Compound	Space group	System	Method	Result	measured
Cd2In6Sn2AsP9	C2	(501) surface	r2SCAN+rVV10	specific surface energy 0.85 J/m²	-
Fe3Ge	Pm-3m	-	r2SCAN	maximum local moment m_max 2.73 Bohr magnetons; spontaneous magnetization 1.85 T; absolute spin polarisation at the Fermi level 19 %; ferromagnetic stabilization energy relative to the lowest competing magnetic order 157 meV per magnetic atom	ordered moment 2.2 μB (for Fe, magnetization and Mossbauer spectroscopy), saturation moment per atom 1.65 μB (cubic)